When trigonal MgCd2S3 (P3m1, trigonal) (-3% (0001) biaxial strain) is calculated with GGA-PBEsol, the energy relative to the unstrained cell is 12.82 meV/atom and the mean in-plane stress, positive in tension is -2.894 GPa.
We ran GGA-PBEsol on tetragonal VAu (P4/nmm, tetragonal) and found that its net moment is 0.19 μB per atom.
When cubic Y2AgSn (Fm-3m, cubic) is calculated with DFT-LDA, the density of states within about 0.2 eV of the Fermi level is 0.985 states/eV per atom, the mean Fermi velocity is 2.264 10⁵ m/s, the shear modulus (Hill average) is 27.41 GPa, the Young's modulus (Hill average) is 73.93 GPa, the elastic constant C11 is 99.82 GPa and the elastic constant C12 is 71.96 GPa.
We ran SevenNet-0+D3(BJ) (machine-learned potential) on tetragonal CsO4I (I4_1/amd, tetragonal) and found that its energy of formation is -0.88 eV per atom.
When Ta3NbW2Mo2 (Pmm2) is calculated with PET-OMat-S (machine-learned potential), the shear modulus (Hill average) is 61.47 GPa, the Young's modulus (Hill average) is 169.1 GPa, the Poisson's ratio (Hill average) is 0.376, the longitudinal speed of sound in a polycrystal is 4.598 km/s, the transverse speed of sound in a polycrystal is 2.051 km/s and the elastic Debye temperature is 268.1 K.
We ran r²SCAN on rhombohedral Ga (R-3m, rhombohedral) and found that its lattice constant a is 7.000 Å, its density is 5.343 g/cm³, its mean distance to the nearest neighbour is 2.519 Å, its shortest distance from Ga to its first shell of neighbours is 2.410 Å and its longest distance from Ga to its first shell of neighbours is 2.689 Å. Experiment gives Ga (α, Cmce) a density of 5.9 g/cm³.
When orthorhombic SbInO3 (Pna2_1, orthorhombic) is calculated with SCAN+rVV10 (remark: doubtful: it includes the strain energy of another functional's geometry), the energy of formation is -1.60 eV per atom.
When trigonal V2CrS6 (P-31m, trigonal) is calculated with HSE, the density of states within about 0.4 eV of the Fermi level is 0.248 states/eV per atom, the spin polarisation near the Fermi level is 84.10 % and the largest spin moment on one atom is 2.834 μB.
When rhombohedral Nb2W5 (R-3m, rhombohedral) is calculated with HSE12s, the density of states within about 0.2 eV of the Fermi level is 0.356 states/eV per atom.
When L12 Mn3Pt (-1.2% axial strain in the [110] direction) is calculated with GGA-PBEsol (remark: doubtful), the volume is 12.0 Å³ per atom. As measured, unstrained Mn3Pt (Pm-3m) has a volume of 14.08 Å³/atom (diffraction).
We ran GGA-PBEsol on tetragonal B2AsSb (P-4m2, tetragonal) (-0.75% axial strain in the [001] direction) and found that its volume is 15.6 Å³ per atom.
When TlCdPCl6 (P312) is calculated with r²SCAN, the energy of formation is -0.95 eV per atom.
When orthorhombic V3B4 (Immm, orthorhombic) (+2% axial strain in the [100] direction) is calculated with PET-OMat-S (machine-learned potential), the lowest optical phonon at the zone centre (negative if imaginary) is 237.0 cm⁻¹.
We ran GGA-PBEsol on MgLiN (P42/mmc) and found that its volume is 11.5 Å³ per atom.
When Rh2ZnMg (P4/mmm) is calculated with GGA-PBEsol, the calculated band gap is 0.00 eV.
When CaFeOS (Cmc21) is calculated with HSE, the energy of formation is -1.97 eV per atom.
When rhombohedral Ge2Bi2S5 (R3m, rhombohedral) is calculated with r²SCAN+rVV10 (remark: without LO-TO splitting), the top optical phonon is 285 cm⁻¹.
When tetragonal Ti3RuAg4 (P4/mmm, tetragonal) is calculated with GGA-PBEsol, the volume is 15.8 Å³ per atom.
When cubic BiTe (Fm-3m, cubic) (with the lattice vectors of InTe) is calculated with HSE, the density of states within about 0.2 eV of the Fermi level is 0.630 states/eV per atom and the mean Fermi velocity is 14.53 10⁵ m/s.
We ran r²SCAN0 on trigonal Hg3Mg3S5Te (P3m1, trigonal) (with the lattice vectors of Cd3Mg3S5Te) and found that its calculated smallest direct gap is 0.955 eV.
We ran rev-vdW-DF2 on C54 RuAl2 (+0.5% (100) biaxial strain) (remark: without LO-TO splitting) and found that its top optical phonon is 452 cm⁻¹.
When trigonal Tl3In5S4 (P3m1, trigonal) is calculated with PET-MAD-S 1.6 (machine-learned potential), the energy of formation is -0.43 eV per atom.
We ran HISS on Mg6Ga3Si2Ge (C2) and found that its calculated band gap is 0.00 eV.
We ran vdW-DF-cx on trigonal Cs2ZrCl6 (P-3m1, trigonal) (+1% axial strain in the [1-100] direction) and found that its calculated band gap is 3.61 eV. Measurements on Cs2ZrCl6 (Fm-3m) find an optical gap of 4.77 eV (nanostructure, UV-visible absorption onset).
We ran GGA-PBEsol on hexagonal NaAlAsH (P6_3mc, hexagonal) (-1% axial strain in the [11-20] direction) and found that its energy relative to the unstrained cell is 0.499 meV/atom and its uniaxial stress, positive in tension is -0.870 GPa.
We ran HSE on tetragonal ZnGa2SnAs4 (I-42m, tetragonal) and found that its calculated smallest direct gap is 0.921 eV and its hole mass (harmonic mean over directions) is 0.119 m_e.
When tetragonal Mg6HgO7 (I4/mmm, tetragonal) is calculated with SevenNet-0 (machine-learned potential), the bulk modulus is 150 GPa.
When monoclinic IrRhAl4 (C2/m, monoclinic) is calculated with MACE-MPA-0 (machine-learned potential), the energy of formation is -0.76 eV per atom.
We ran r²SCAN on orthorhombic KAuS (Pnma, orthorhombic) and found that its mean electronic relative permittivity is 3.962 and its long-wavelength refractive index (mean over directions) is 1.991.
We ran EAM (force field) on orthorhombic Ti2PtAl3 (Cmmm, orthorhombic) (remark: doubtful: it relaxed to a cell whose proportions differ from the given one's by over 8%) and found that its bulk modulus is 108 GPa.
We ran rev-vdW-DF2 on monoclinic InGaS2 (Cm, monoclinic) and found that its mean distance from the S site to its 3 nearest neighbours is 2.484 Å.
When monoclinic Sr2MnZnO2S2 (Cm, monoclinic) is calculated with LDA+U, the largest spin moment on one atom is 4.442 μB.